Computed values

TaNbPb2S4 [#187], 1 + 1 superlattice | PET-OMAD-S (machine-learned potential) | volume 21.3 Å³ per atom
CuPt-ordered Ga2AsSb [R3m] | PET-OMat-S (machine-learned potential) | volume 26.9 Å³ per atom
B1 CdSe | r²SCAN | volume 22.9 Å³ per atom; vs measured: CdSe (P63mc): volume = 28.05 Å³/atom (diffraction)
3R-MoSe2 | PBE+D3(BJ) | volume 19.7 Å³ per atom
In2Ga2P2SbAs [#25], 2 + 2 superlattice | MACE-MPA-0 (machine-learned potential) | volume 26.5 Å³ per atom
2H-CuAlO2 | MACE-MPA-0 (machine-learned potential) | volume 10.3 Å³ per atom; vs measured: volume = 9.99 Å³/atom (diffraction)
Cd2Pb2SSeTe2 [#6], 1 + 1 superlattice | MACE-MPA-0 (machine-learned potential) | volume 32.9 Å³ per atom
Co2PtCu [#10] | PBEsol | volume 12.0 Å³ per atom
Co2AgPd [#187], 3 + 3 superlattice | PET-OMat-S (machine-learned potential) | volume 14.0 Å³ per atom
CdZn3SeSTe2 [#156], 2 + 2 superlattice | optB86b-vdW | volume 26.4 Å³ per atom
Cu2TlInSe2S2 [#5], 1 + 1 superlattice | PBE | volume 24.2 Å³ per atom
SnPbGe2P2As2 [Cm], 2 + 2 superlattice | PBEsol | volume 21.3 Å³ per atom
Al2SbAs [Pca21], 2 + 2 superlattice | PBE | volume 26.6 Å³ per atom
W3Mo [#131] | PBE | volume 16.3 Å³ per atom
Hf3ZrC2N2 [#6] | PET-MAD-S 1.6 (machine-learned potential) | volume 12.2 Å³ per atom
BaLaAl2Si2 [#191], 2 + 2 superlattice | PET-OMAD-S (machine-learned potential) | volume 25.0 Å³ per atom
NbWMo6 [#47], 2 + 2 superlattice | PBE | volume 16.0 Å³ per atom
HfTiO4 [I-4m2], 1 + 1 superlattice | LDA+U | volume 12.4 Å³ per atom
1T-TiSeS [#156], 1 + 1 superlattice | rev-vdW-DF2 | volume 20.4 Å³ per atom
Ga3As2Bi [#119] | PBE | volume 26.8 Å³ per atom
Pd2Cu2InSnBi2 [#156], 2 + 2 superlattice | PBEsol | volume 20.2 Å³ per atom
KSnP [P63mc] | LAK | volume 30.5 Å³ per atom
Ti2Mo2CN3 [#156] | PBE | volume 10.1 Å³ per atom
FeCoPdNi [#47] | PBEsol | volume 11.8 Å³ per atom
Sr6SnGeO2 [P4/mmm], 1 + 1 superlattice | MACE-MPA-0+D3(BJ) (machine-learned potential) | volume 25.7 Å³ per atom
TaNbCN [#150], 1 + 1 superlattice | PBEsol | volume 11.6 Å³ per atom
In2AlGaSSe3 [#156], 2 + 2 superlattice | PET-OMat-S+D3(BJ) (machine-learned potential) | volume 25.9 Å³ per atom
NbSiC2 [P63mc] | PBEsol | volume 12.1 Å³ per atom
SnPbSSe [#156], 1 + 1 superlattice | PET-MAD-S 1.6 (machine-learned potential) | volume 28.5 Å³ per atom
NbW2CrP2 [#99] | PBE | volume 14.6 Å³ per atom
BaCaZr2O6 [#38] | MACE-MPA-0 (machine-learned potential) | volume 15.1 Å³ per atom
BaSrPt2AsP [#164], 2 + 2 superlattice | PBE | volume 24.7 Å³ per atom